First-principles data

derived from a search for surface states (r2SCAN+rVV10) run on PoO(TeO₃) in Pca2₁, no. 29 (remark: may differ on a face or cut of like energy; a learned potential puts a cut that couldn't be used 0.27 J/m² lower) finished: fraction of the bulk semilocal band gap retained at the surface = 97 %
r2SCAN run on Hf₂Ta₅Fe₆ in R3̄m, no. 166 finished: maximum local magnetic moment = 2.25 Bohr magnetons, magnetisation μ_0M = 0.00 T, modulus of the electron spin polarization P(E_F) = 0.00 %, FM stabilisation energy against the most favourable competing order = -18 meV per magnetic atom
r2SCAN run on La₆ThUO₈Te₅ in I4mm, no. 107 (remark: the magnetic order is undecided) finished: maximum local magnetic moment = 1.80 Bohr magnetons, magnetisation μ_0M = 0.05 T, modulus of the electron spin polarization P(E_F) = 25 %
HSE06 run on Zn7Ge(SH)16 in C2 finished: calculated E_gap = 3.6 eV
r2SCAN+U run on Zn₁₁Mn₆Fe₆O₃₂ in R32, no. 155 finished: maximum local magnetic moment = 4.00 Bohr magnetons, magnetisation μ_0M = 0.00 T, FM stabilisation energy against the most favourable competing order = -2 meV per magnetic atom
DD-RSH-CAM with spin-orbit coupling run on Cu₂ZnHfTe₄ in I4̄, no. 82 finished: calculated E_gap = 1.6 eV
r2SCAN+rVV10 run on CuMg3AlTe5 in P3m1 finished: total magnetic moment per atom = 0.0 Bohr magnetons per atom
r2SCAN+rVV10 run on BiSb₃Te₆(112̄0) surface in R3m, no. 160 finished: specific surface energy = 0.5 J/m2
r2SCAN+rVV10 run on GeSi₂O₆(100) surface in Pbcn, no. 60, against: GaAs finished: semilocal ionisation potential IP = E_vac − E_V = 9.29 eV, electron affinity at the semilocal level = 4.51 eV, conduction band offset relative to GaAs (semilocal DFT) = -0.42 eV, semilocal valence band offset (hole barrier) from GaAs = 4.17 eV, lower of the electron and hole injection barriers from GaAs in non-hybrid DFT = -0.42 eV
r2SCAN run on TiNbGaGe3 in C2 finished: formation enthalpy = -0.4 eV/atom
r2SCAN run on RbGa4O(OH)3F8 in Cm, (110) surface finished: specific surface energy = 0.5 J/m2
r2SCAN run on SmCo2P2 in I4/mmm finished: mass per unit volume = 7.69 g/cm³, E_hull (compound itself excluded from the hull) = -16 meV atom⁻¹, Fermi-level density of states = 0.32 per eV per atom
r2SCAN run on Sc₃B₅Bi in P3̄m1, no. 164 finished: total magnetic moment per atom = 0.0 Bohr magnetons per atom
r2SCAN run on Ni₄Pt₃ in R3, no. 146 finished: average volume per atom = 13 A^3/atom
r2SCAN run on Pt2CuAg in R-3m finished: calculated E_gap = 0.0 eV
r2SCAN+rVV10 run on Hf₂Zr₄SiBr₁₂(1̄11) surface in P1̄, no. 2 (remark: perhaps lowered by a distortion) finished: specific surface energy = 0.3 J/m2
r2SCAN run on Fe₉Al₂B₉ in Cmcm, no. 63 finished: average volume per atom = 9 A^3/atom
r2SCAN run on Zr₇SnO₁₆ in P1̄, no. 2 finished: formation enthalpy = -3.5 eV/atom
r2SCAN run on Mo2SiC in P63/mmc, (10-11) surface finished: specific surface energy = 1.6 J/m2
r2SCAN+rVV10 run on Nb₄C₃(221̄) surface in C2/c, no. 15 finished: specific surface energy = 2.9 J/m2
r2SCAN run on Ni₃ZnN in Pm3̄m, no. 221 finished: mass per unit volume = 8.21 g/cm³, E_hull (compound itself excluded from the hull) = -8 meV atom⁻¹, cohesive energy of the solid = 4.22 eV/atom, Fermi-level density of states = 0.48 per eV per atom
r2SCAN run on La₃CuS₅ in Pnma, no. 62 finished: mass per unit volume = 5.12 g/cm³, E_hull (compound itself excluded from the hull) = 18 meV atom⁻¹, cohesive energy of the solid = 5.52 eV/atom
HSE06 run on Be₄₉C₁₇N₁₀ in Cm, no. 8 finished: calculated E_gap = 1.9 eV
r2SCAN+rVV10 run on InGaTe₃(110) surface in Cc, no. 9 (remark: may be polar) finished: specific surface energy = 0.4 J/m2
r2SCAN run on Ba₅Pa₄O₁₅ in P3̄c1, no. 165 finished: mass per unit volume = 7.43 g/cm³, E_hull (compound itself excluded from the hull) = 31 meV atom⁻¹, cohesive energy of the solid = 6.86 eV/atom
r2SCAN+rVV10 run on Ba₄Te₃ in R3̄m, no. 166 finished: modulus of rigidity = 11 GPa, Young's modulus (Y) = 28 GPa
r2SCAN+rVV10 run on CsAcO₂ in R3̄m, no. 166 finished: mass per unit volume = 7.23 g/cm³, E_hull (compound itself excluded from the hull) = -64 meV atom⁻¹, cohesive energy of the solid = 5.38 eV/atom
r2SCAN run on Cs6Rb3Al3H4F14 in Immm finished: bulk elastic modulus = 35 GPa
r2SCAN run on Hf₁₅SnGe₁₆ in Cm, no. 8 finished: mass per unit volume = 11.10 g/cm³, E_hull (compound itself excluded from the hull) = 94 meV atom⁻¹, cohesive energy of the solid = 5.58 eV/atom, Fermi-level density of states = 0.28 per eV per atom
HSE06 run on MgSnN2 in P-4m2 finished: calculated E_gap = 2.0 eV; vs measured: MgSnN2 (alloy, Fm-3m): band gap 2.3 eV
r2SCAN+rVV10 run on AlSbO4 in P21212, (011) surface finished: specific surface energy = 1.6 J/m2
r2SCAN run on SrO in P63/mmc finished: modulus of rigidity = 50 GPa, Young's modulus (Y) = 126 GPa; vs measured: SrO (Fm-3m): shear modulus 58.1 GPa (298 K), Young's modulus 146.9 GPa (240 K, Hill average of single-crystal elastic constants)